Calculated properties

compound	symmetry	system	method	mean atomic volume [A^3/atom]	experimental value
ZnHgSiS4	I-4, #82	-	PET-OMAD-S (machine-learned potential)	21.1	-
Ni2PdCo	P2/m, #10	-	EAM (force field)	12.1	-
InAlScYN4	Pm, #6	2:2 superlattice	r2SCAN meta-GGA	12.3	-
Sn2SiGeC4	P-4m2, #115	1:1 superlattice	WC	13.4	-
Al2ScLaO6	P4/mmm, #123	1:1 superlattice	SevenNet-l3i5 (machine-learned potential)	10.4	-
PbSnSeTe	P4/mmm, #123	-	PET-OMat-S (machine-learned potential)	31.8	-
C15 Ir2Ca	-	-	GGA-PBEsol	17.5	-
Ni2Pt2Co2FeMn	Pmmm, #47	2:2 superlattice	GGA-PBE	12.6	-
Fe2Co2NiPd	P3m1	1 + 1 superlattice	GGA-PBEsol	11.5	-
Ni2PtPdCo2Fe2	R3m, #160	1:1 superlattice	GGA-PBE	12.6	-
TiZr	P-3m1, #164	2:2 superlattice	EAM (force field)	20.6	-
MoWS2Te2	P3m1	2 + 2 superlattice	PET-MAD-S 1.6+D3(BJ) (machine-learned potential)	21.1	-
wurtzite InAs	P6_3mc, #186	-	SevenNet-0 (machine-learned potential)	29.6	InAs (F-43m): volume 27.79 Å³/atom (diffraction)
cristobalite-type BPO4	I-4, #82	-	SevenNet-0+D3(BJ) (machine-learned potential)	10.6	volume 10.38 Å³/atom (diffraction)
TiZrN2	P-6m2, #187	3:3 superlattice	GGA-PBE	10.9	-
Al2CuCo	P4/mmm, #123	-	GGA-PBE	12.5	-
In2Ga2P2SbAs	Pmm2	1 + 1 superlattice	MACE-MPA-0 (machine-learned potential)	26.5	-
AuLiMg2	Fm-3m, #225	1:1 superlattice	GGA-PBE	17.8	-
InTlCu2Se4	I-4, #82	-	GGA-PBE	26.0	-
chalcopyrite GaCuS2	-	-	GGA-PBE	19.2	volume 18.75 Å³/atom (diffraction)
Hg4CdMgSe6	C2, #5	1:1 superlattice	GGA-PBEsol	24.9	-
Sn3Si	P-4m2, #115	-	GFN1-xTB (tight binding)	30.6	-
AlAgSeS	P-4, #81	2:2 superlattice	GGA-PBEsol	22.3	-
SbTe4	P4/mcc	-	PET-OMat-S (machine-learned potential)	34.1	-
Heusler FeCo2Si	-	-	GGA-PBE	11.1	-
rock-salt CaSe	Fm-3m	-	PET-MAD-S 1.6 (machine-learned potential)	26.2	-
Au	Fm-3m	-	MACE-MPA-0 (machine-learned potential)	18.1	volume 16.96 Å³/atom (diffraction)
CdLaLiSbAs	Pmmm, #47	1:1 superlattice	r2SCAN meta-GGA	24.1	-
Zr2CS MAX phase	P63/mmc	-	r2SCAN meta-GGA	15.5	volume 15.12 Å³/atom (diffraction)
Ca2Cs2Br3Cl3	P-3m1, #164	2:2 superlattice	GGA-PBE	37.7	-
fluorite-type BaCl2	-	-	PET-MAD-S 1.6 (machine-learned potential)	32.9	volume 32.95 Å³/atom (diffraction)
SnSi2GeO8	P-4m2	2 + 2 superlattice	DFT-LDA	20.5	-